{"compound": "Bi2O2Se", "space_group": "I4/mmm", "system": "+2.4% biaxial strain in the (110) plane", "method": "PET-OMAD-S (machine-learned potential)", "volume [Å³ per atom]": 19, "measured": "unstrained Bi2O2Se (I4/mmm): volume 18.49 Å³/atom (diffraction)"}
{"compound": "bromargyrite (silver bromide)", "method": "SCAN", "volume [Å³ per atom]": 24, "measured": "volume 24.07 Å³/atom (diffraction)"}
{"compound": "LiCuTi₄S₈", "space_group": "F4̄3m, No. 216", "method": "GFN1-xTB (tight binding)", "volume [Å³ per atom]": 17}
{"compound": "ordered Zr₀.₂₅Hf₀.₇₅N", "space_group": "C2/m, No. 12", "method": "PET-OMat-S (machine-learned potential)", "volume [Å³ per atom]": 12}
{"compound": "ordered W₀.₃₇₅Mo₀.₆₂₅N", "space_group": "Pmm2, No. 25", "system": "Pmm2 ordering, 44% unlike pairs", "method": "r2SCAN", "volume [Å³ per atom]": 10}
{"compound": "ordered VS₁.₅Te₀.₅", "space_group": "Imm2, No. 44", "method": "PBE+D3(BJ)", "volume [Å³ per atom]": 18}
{"compound": "cubic perovskite cesium lead bromide", "method": "LDA", "volume [Å³ per atom]": 39, "measured": "volume 40.45 Å³/atom (diffraction)"}
{"compound": "MgLa2BiO6", "space_group": "R-3", "system": "at 12 GPa", "method": "PET-MAD-S 1.6 (machine-learned potential)", "volume [Å³ per atom]": 13}
{"compound": "ordered BaZr₀.₅Ti₀.₅O₃", "space_group": "P4/mmm, No. 123", "system": "(001) in-plane biaxial strain of -3%", "method": "PBEsol", "volume [Å³ per atom]": 13}
{"compound": "ScSbGe2Te2", "space_group": "P4mm", "system": "-0.5% biaxial strain in the (001) plane", "method": "PET-MAD-S 1.6 (machine-learned potential)", "volume [Å³ per atom]": 24}
{"compound": "MnP-type tungsten phosphide", "system": "+1% [100] uniaxial strain", "method": "PBE", "volume [Å³ per atom]": 15, "measured": "unstrained WP (Pnma): volume 14.39 Å³/atom (diffraction)"}
{"compound": "ordered SnS₁.₅Se₀.₅", "space_group": "P3m1, No. 156", "method": "rev-vdW-DF2", "volume [Å³ per atom]": 24}
{"compound": "SrHgPBr", "space_group": "Pmm2, No. 25", "system": "-1% [010] uniaxial strain", "method": "revPBE+D3(BJ)", "volume [Å³ per atom]": 28}
{"compound": "HfTa₂C₃", "space_group": "Immm, No. 71", "system": "(001) in-plane biaxial strain of +1.5%", "method": "PBEsol", "volume [Å³ per atom]": 12}
{"compound": "Sr2N", "space_group": "R-3m", "system": "+0.8% uniaxial strain along [0001]", "method": "PBEsol", "volume [Å³ per atom]": 29}
{"compound": "WPtS₂Se₂", "space_group": "C2/m, No. 12", "method": "LDA", "volume [Å³ per atom]": 19}
{"compound": "KLiZnS₂", "space_group": "I4̄m2, No. 119", "method": "WC", "volume [Å³ per atom]": 20}
{"compound": "α-quartz SiO2", "space_group": "P3221", "method": "rigid-ion Morse (force field)", "volume [Å³ per atom]": 13, "measured": "volume 12.58 Å³/atom (diffraction)"}
{"compound": "Ge₃Si₂C", "space_group": "Imm2, No. 44", "system": "external pressure of 5 GPa", "method": "GFN1-xTB (tight binding)", "volume [Å³ per atom]": 18}
{"compound": "VWO₅", "space_group": "Pmm2, No. 25", "system": "(001) in-plane biaxial strain of +1.5%", "method": "PET-OMat-S (machine-learned potential)", "volume [Å³ per atom]": 14}
{"compound": "WZrS4", "space_group": "P-6m2", "method": "GFN1-xTB (tight binding)", "remark": "doubtful: it relaxed to a cell whose proportions differ from the given one's by over 8%", "volume [Å³ per atom]": 19}
{"compound": "NiCu₃", "space_group": "I4/mmm, No. 139", "method": "PET-OMat-S (machine-learned potential)", "volume [Å³ per atom]": 11}
{"compound": "HfPtSi", "space_group": "Pnma, No. 62", "system": "(001) in-plane biaxial strain of +1.2%", "method": "PBEsol", "volume [Å³ per atom]": 16, "measured": "unstrained HfPtSi (Pnma): volume 15.91 Å³/atom (diffraction)"}
{"compound": "zinc-blende boron phosphide", "space_group": "F4̄3m, No. 216", "system": "(001) in-plane biaxial strain of -3%", "method": "MACE-MPA-0 (machine-learned potential)", "volume [Å³ per atom]": 11, "measured": "unstrained BP (F-43m): volume 11.68 Å³/atom (diffraction)"}
{"compound": "Cu₄InAu₃Sn₄", "space_group": "P4mm, No. 99", "system": "(001) in-plane biaxial strain of -0.8%", "method": "PBE", "volume [Å³ per atom]": 19}
{"compound": "KSc₂CuO₄", "space_group": "C2/m, No. 12", "method": "PET-MAD-S 1.6 (machine-learned potential)", "volume [Å³ per atom]": 14}
{"compound": "ordered W₀.₅Mo₀.₅Ge₀.₅Si₁.₅", "space_group": "Amm2, No. 38", "system": "+2% [100] uniaxial strain", "method": "PBE", "volume [Å³ per atom]": 14}
{"compound": "bismuth (Bi)", "space_group": "P4/nmm, No. 129", "method": "r2SCAN", "remark": "doubtful", "volume [Å³ per atom]": 34, "measured": "Bi (R-3m): volume 34.99 Å³/atom (4 K, diffraction)"}
{"compound": "VRh₂Sn", "space_group": "I4/mmm, No. 139", "system": "(001) in-plane biaxial strain of +1%", "method": "r2SCAN", "volume [Å³ per atom]": 15, "measured": "unstrained VRh2Sn (I4/mmm): volume 15.04 Å³/atom (diffraction)"}
{"compound": "Li₂Cu₂NCl", "space_group": "Immm, No. 71", "system": "(010) in-plane biaxial strain of +1.5%", "method": "r2SCAN", "volume [Å³ per atom]": 16}
{"compound": "MgSnO₂", "space_group": "Imma, No. 74", "system": "+1% [010] uniaxial strain", "method": "PBE+D3(BJ)", "volume [Å³ per atom]": 16}
{"compound": "Ga₇P₄As₂Sb", "space_group": "R3m, No. 160", "method": "PET-OMAD-S+D3(BJ) (machine-learned potential)", "volume [Å³ per atom]": 21}